Simulation summary

When unstrained FeSn2 (I4/mcm) is measured, the volume is 18.92 Å³/atom (295 K, diffraction). GGA-PBEsol gives FeSn2 (space group Fmmm) (uniaxial [001] strain of -1%) a volume of 18.0 Å³/atom.
GGA-PBE predicts that rock-salt LiCl (space group Fm-3m) (+2.4% biaxial strain in the (110) plane) has a CBM effective mass of 0.47 m₀.
PBE0@PBE predicts that cubic Rb2AgSbCl6 has a calculated E_g of 2.93 eV.
MACE-MPA-0 (machine-learned potential) predicts that NbV (space group Cmmm) has a volume of 15.9 Å³/atom.
optB88-vdW gives NbTiMo2Si8 (space group Pm) (remark: doubtful: it includes the strain energy of another functional's geometry) a formation enthalpy of -0.17 eV/atom.
As measured, unstrained GaN (P63mc) has a Poisson's ratio of 0.183 (298 K). As measured, unstrained GaN (hexagonal, P63mc) has a shear modulus of 121 GPa (Voigt average of measured single-crystal stiffnesses). As measured, unstrained GaN (wurtzite, P63mc) has a Young's modulus of 287 GPa. GGA-PBEsol predicts that GaN (space group Fm-3m) (keeping the ScN lattice) has a polycrystalline shear modulus in the Voigt-Reuss-Hill approximation of 63.44 GPa, a VRH Young's modulus of 153.3 GPa, a C11 of 103.9 GPa, a C12 of 79.46 GPa, a C44 of 157.8 GPa and a Poisson's ratio (Hill) of 0.208.
GGA-PBEsol predicts that KLiTa2O6 (space group R3) (remark: doubtful) has a hole effective mass m_h* harmonically averaged over directions of 3.920 m₀.
PET-OMat-S (machine-learned potential) gives HfZrNiAl (space group F-43m) a volume of 17.5 Å³/atom.
MACE-MPA-0 (machine-learned potential) predicts that TiCoCu2 (space group P4mm) has a compression modulus of 158 GPa.
mBJ gives SrCuF3 (space group P2/m) a CBM effective mass of 1.07 m₀.
Experiment gives Al2O3 (phase not stated) a band gap of 8.7 eV. HSE06@PBE gives Al2O3 (space group R3m) a calculated E_g of 5.95 eV.
HSE06@PBE gives LuAlHfO5 (space group Amm2) (at 4 GPa) a calculated minimum direct band gap of 5.717 eV.
WC predicts that ordered Ta0.25Nb0.75Sb (space group Pmm2) has a calculated E_g of 0.00 eV.
In the lab, ZnO (P63mc) shows a volume of 11.90 Å³/atom (293 K, diffraction). r²SCAN gives ZnO (space group F-43m) a volume of 11.9 Å³/atom.
PET-OMat-S (machine-learned potential) gives ordered ZnSe0.5Te0.5 (space group P-4m2) a volume of 26.6 Å³/atom.
SCAN predicts that zinc blende Si0.5Ge0.5 (space group F-43m) (remark: doubtful: it includes the strain energy of another functional's geometry) has a ΔE relative to R3m of 2.84 meV per atom.